First-principles data

r²SCAN gives wurtzite lanthanum mononitride a modulus of elasticity in shear of 21.0 GPa, a Young's modulus of 58.3 GPa, a Poisson ratio (ν) of 0.39, a ρ of 5.79 g/cc, a bulk modulus B of 81.1 GPa and a universal anisotropy index (5G_V/G<sub>R</sub> + K<sub>V</sub>/K<sub>R</sub> − 6) of 2.1. In experiments on LaN (Fm-3m), the density is 6.813 g/cm³ (X-ray) and the bulk modulus is 135.5 GPa (powder, high-pressure XRD).

r²SCAN predicts that HfPt4Zn2In (P4/mmm) has an In 5s electron count per atom (filled states) of 1.2, an In 5s-band center vs. E<sub>F</sub> (occupied states) of -7.32 eV, an In 5p electron count per atom (filled states) of 2.6 and an In 5p-band center vs. E<sub>F</sub> (occupied states) of -4.65 eV.

r2SCAN+rVV10 predicts that Au<sub>2</sub>Cs<sub>6</sub>I<sub>3</sub>Cl (C2/m, #12) has a d<sub>NN</sub>(Cs–Cl) of 3.51 angstrom, a d<sub>NN</sub>(Cs–Au) of 3.60 angstrom and a d<sub>NN</sub>(Cs–I) of 3.78 angstrom.

r²SCAN predicts that Zn<sub>8</sub>AuCu<sub>4</sub> (I4/mmm, #139) has an unscreened Drude plasma frequency ħω_p of 5.66 eV, a minimum Drude plasma frequency over polarization directions of 5.48 eV, a position of the lowest plasmon resonance of 12.70 eV, a plasmonic FOM (−Re ε/Im ε) at 633 nm of 0.71, an opaque-surface solar absorptance α<sub>sol</sub> of 25 % and a T<sub>vis</sub> of a 10 nm film of 13 %.

r²SCAN predicts that Zr<sub>2</sub>CaF<sub>11</sub> (Ibam, #72) has a magnetization M of 0.07 μB/atom.

r2SCAN+rVV10 shifted to the HSE06 gap gives PaCsOSe<sub>2</sub> (P2<sub>1</sub>/m, #11) a refractive index in the long-wavelength limit of 2.17, a high-frequency dielectric constant of 4.70, a 589 nm refractive index of 2.31, a long-wavelength birefringence of 0.286, a refractive-index anisotropy at 589 nm of 0.393 and an Abbe number V<sub>d</sub> of 10.

r²SCAN gives Zn<sub>2</sub>Ba<sub>2</sub>O<sub>2</sub>TeSe (P3m1, #156) a bulk modulus of 51 GPa.

HSE06 predicts that VPuNaF<sub>6</sub> (P-31c, #163) has a max. abs. magnetic moment per Pu atom (within atomic spheres) of 4.42 μB and a max. abs. magnetic moment per V atom (within atomic spheres) of 2.28 μB.

r²SCAN predicts that Ga<sub>2</sub>Co<sub>2</sub>Sr (Fddd, #70) has a magnetization M of 0.00 μB/atom.

r²SCAN predicts that RhW<sub>5</sub>Ta<sub>6</sub> (Immm, #71) has a Ta 5d electron count per atom (filled states) of 3.9, a Ta 5d-band center vs. E<sub>F</sub> (occupied states) of -2.45 eV, a W 5d electron count per atom (filled states) of 5.0, a W 5d-band center vs. E<sub>F</sub> (occupied states) of -2.21 eV, a Rh 4d electron count per atom (filled states) of 8.1 and a Rh 4d-band center vs. E<sub>F</sub> (occupied states) of -3.49 eV.

HSE06 gives Ca2DyUO6 (R3) (remark: 4f levels left out) a calculated E<sub>g</sub> of 4.05 eV.

r²SCAN gives LaAlP<sub>2</sub>O<sub>8</sub> (P-3, #147) an abs(C<sub>Q</sub>) for Al of 1.14 MHz, a highest-frequency Al NQR line of 0.343 MHz, a V<sub>zz</sub>(P) of -0.77 ×10²¹ V/m² and an electric field gradient asymmetry η at the phosphorus nucleus of 0.00.